{"formula": "anti-Th3P4-type La4Sb3", "xc": "DFT-LDA", "density of states within about 0.4 eV of the Fermi level [states/eV per atom]": 0.852}
{"formula": "ordered Ta0.6Nb0.4C", "sg": "R-3m", "case": "neutral Nb vacancy, 40-atom cell, chemical potentials of the pure elements", "xc": "SevenNet-l3i5 (machine-learned potential)", "formation energy [eV]": 3.90}
{"formula": "SnSi2Ge3", "sg": "P3m1", "case": "neutral Si-on-Ge antisite (next to 3 Si and 1 Sn), 24-atom cell", "xc": "r2SCAN+rVV10", "density of states within about 0.4 eV of the Fermi level [states/eV per atom]": 0.062}
{"formula": "FeAs2", "sg": "Pnnm", "case": "neutral Ar interstitial, 24-atom cell", "xc": "rVV10", "net spin moment of the cell [μB]": 1.983, "largest spin moment on one atom [μB]": 0.601}
{"formula": "Sc2Ge2Te5", "sg": "P-3m1", "case": "I substituting for Te (next to 3 Sc), 1 in 20", "xc": "rev-vdW-DF2", "substitution energy [eV]": -0.32}
{"formula": "WC-type niobium(III) nitride", "experiment": "volume 10.44 Å³/atom (diffraction)", "xc": "DFT (PBE)", "volume [Å³/atom]": 10.9}
{"formula": "ordered AlP0.75As0.25", "sg": "R3m", "xc": "DFT (PBE)", "transverse speed of sound in a polycrystal [km/s]": 4.120, "elastic Debye temperature [K]": 490.2}
{"formula": "L12 AgAu3", "sg": "Pm-3m", "xc": "DFT-LDA", "remark": "doubtful: it includes the strain energy of another functional's geometry", "energy of mixing from Au and Ag in the Fm-3m structure [meV/atom]": -50.13}
{"formula": "ordered Ge1.5Si1.5N4", "sg": "R-3m", "case": "neutral antisite Ge on the Si sublattice (6-fold site), 28-atom cell, chemical potentials of the pure elements", "xc": "r2SCAN meta-GGA", "remark": "doubtful: it includes the strain energy of another functional's geometry", "formation energy [eV]": 2.56}
{"formula": "β-beryllium monoxide", "experiment": "BeO (bromellite, P63mc): band gap 10.2 eV", "xc": "revTPSS", "theoretical widest gap near the Fermi level [eV]": 7.124, "theoretical gap between filled and empty levels [eV]": 7.124}
{"formula": "FeCo4 (001) surface", "sg": "Immm", "case": "6.3 Å thin film", "xc": "DFT (PBE)", "surface energy [J/m2]": 2.42}
{"formula": "RuCoGeSi", "sg": "P21", "case": "(001) surface, 4.7 Å film", "xc": "DFT-LDA", "work function [eV]": 4.88}
{"formula": "MgCdZn2Se4", "sg": "Pm", "xc": "DFT (PBE)", "volume [Å³/atom]": 25.9}
{"formula": "MoSeS", "sg": "P-3m1", "case": "under +3.6% of biaxial strain in the (0001) plane (on the ordered crystal's own axes)", "experiment": "MoSeS (P3m1): band gap 1.96 eV (film, 1 layer, 13 K, scanning tunnelling spectroscopy)", "xc": "RPBE", "theoretical widest gap near the Fermi level [eV]": 0.458, "theoretical gap between filled and empty levels [eV]": 0.458}
{"formula": "orthorhombic calcium dichloride (001) surface", "sg": "Pnnm", "case": "4.1 Å thin film", "xc": "MACE-MPA-0 (machine-learned potential)", "remark": "doubtful", "surface energy [J/m2]": 0.20}
{"formula": "zinc-blende InP", "sg": "F-43m", "case": "(110) surface, 16.8 Å film", "experiment": "ionisation energy 5.69 eV ((110) face, photoelectric threshold)", "xc": "DFT (PBE)", "ionization energy [eV]": 5.18}